Lattice constant c: theory against experiment

KYO2 (R-3m): calculated: PBE 18.77 Å; PBEsol 18.46 Å | expt.: 18.6 Å (α-NaFeO2 type)
CaNi2P2 (I4/mmm): calculated: r2SCAN 9.315 Å; PBEsol 9.259 Å | expt.: 9.363 Å
Ta5Sb4 (I4/m): calculated: PBEsol 3.524 Å; r2SCAN 3.567 Å | expt.: 3.542 Å (293 K, diffraction)
hexagonal LuMnO3 (P63cm): calculated: LAK 11.49 Å; HSE06 11.35 Å; PBEsol 11.37 Å; PBE 11.47 Å; LDA 11.29 Å; r2SCAN+D4 11.37 Å; r2SCAN 11.39 Å; PBE0 11.35 Å | expt.: 11.394 Å (hexagonal YMnO3 type); 11.37 Å (hexagonal)